[r2SCAN] In2CaSe4 (I422): volume = 28.0 Å³ per atom
[r2SCAN] Sn4SSeTe2 (R3m), under biaxial strain of +3.6% in the (11-20) plane (remark: doubtful: the cells may differ in a second way, such as a distortion that only some of them made, so their differences needn't come from the stated change): mean distance to the nearest neighbour = 2.904 Å, shortest distance from Se to its first shell of neighbours = 2.862 Å, longest distance from Se to its first shell of neighbours = 3.479 Å
[PBEsol] Cd3HgS3Se (R3m): formation energy = -0.51 eV per atom
[PBEsol] Al2Ru (I4/mmm), uniaxial strain ∥ [001]: +2.25% (remark: without LO-TO splitting): highest zone-center phonon frequency = 436 cm⁻¹
[GFN1-xTB (tight binding)] rock-salt silver monochloride, uniaxial strain ∥ [111]: +0.8%: volume = 21.7 Å³ per atom [measured: unstrained AgCl (Fm-3m): volume = 21.33 Å³/atom (diffraction)]
[PET-OMAD-S (machine-learned potential)] WLu5LaO12 (P1): shear modulus (Hill average) = 49.23 GPa, Young's modulus (Hill average) = 127.2 GPa, Poisson's ratio (Hill average) = 0.292, longitudinal speed of sound in a polycrystal = 4.316 km/s, transverse speed of sound in a polycrystal = 2.341 km/s, elastic Debye temperature = 326.4 K
[AK13] ZnBeSi2Sb2P2 (C2): mean electron effective mass = 0.51 electron masses
[PET-OMat-S (machine-learned potential)] ZnHg2CdTe4 (P-4m2), under biaxial strain of -2% in the (110) plane (remark: without LO-TO splitting): highest zone-center phonon frequency = 165 cm⁻¹
[BLYP] Mg3Cu4Al (P4/mmm) (remark: doubtful: it includes the strain energy of another functional's geometry): formation energy = -0.18 eV per atom
[r2SCAN] Ni5Cr (Cmmm): volume = 10.8 Å³ per atom
[ωB97X] ordered GeSe0.5S0.5 (Cm) (remark: doubtful: it includes the strain energy of another functional's geometry): energy of mixing from GeSe and GeS in the R-3m structure = 1.599 meV/atom
[optPBE-vdW] Zn3CdMgSe5 (Imm2): mean electron effective mass = 0.10 electron masses
[PBEsol] Ag2BeSiS4 (I-4) (remark: without LO-TO splitting): highest zone-center phonon frequency = 527 cm⁻¹
[r2SCAN] Zn2BeS2Te (Imm2): lowest optical phonon at the zone centre (negative if imaginary) = 77.48 cm⁻¹, mean lattice thermal conductivity at 300 K = 17.16 W/(m K), mean lattice thermal conductivity at 300 K with a single isotope of each element = 18.15 W/(m K)
[HSE06] PbHg2ZnSe4 (Pm): volume = 29.3 Å³ per atom
[HSE12s] ZnNiPt2 (Cmmm) (remark: doubtful: the cell isn't fully relaxed; without LO-TO splitting): highest zone-center phonon frequency = 244 cm⁻¹
[SevenNet-0 (machine-learned potential)] Si6CSn2Ge3 (C2), under biaxial strain of -0.8% in the (001) plane: volume = 20.7 Å³ per atom
[SevenNet-0 (machine-learned potential)] Al3PtTa2 (P3m1) (remark: doubtful: it relaxed to a cell whose proportions differ from the given one's by over 8%): lowest optical phonon at the zone centre (negative if imaginary) = 31.28 cm⁻¹
[PBEsol] La2NiP2 (I4/mmm), +3% biaxial strain in the (100) plane: density of states within about 0.2 eV of the Fermi level = 0.299 states/eV per atom, energy relative to the unstrained cell = 16.16 meV/atom, mean in-plane stress, positive in tension = 3.540 GPa
[PET-OMAD-S (machine-learned potential)] MgCuSi (P4/nmm) (remark: without LO-TO splitting): highest zone-center phonon frequency = 328 cm⁻¹
[PBEsol] V3TaZn6O16 (Cm): volume = 11.3 Å³ per atom
[r2SCAN] AgCuGa2Te3S (Cm): density = 5.697 g/cm³, mean distance to the nearest neighbour = 2.439 Å, lattice constant a = 8.451 Å, lattice constant b = 8.274 Å, lattice constant c = 7.326 Å, β of the conventional cell = 124.3 °
[LDA] SnNbZr (I4/mmm), +3% (110) biaxial strain, out-of-plane dimension fixed: density of states within about 0.2 eV of the Fermi level = 0.599 states/eV per atom, energy relative to the unstrained cell = 39.07 meV/atom, mean in-plane stress, positive in tension = 9.463 GPa
[r2SCAN] CuPS (Pmn21): volume = 16.1 Å³ per atom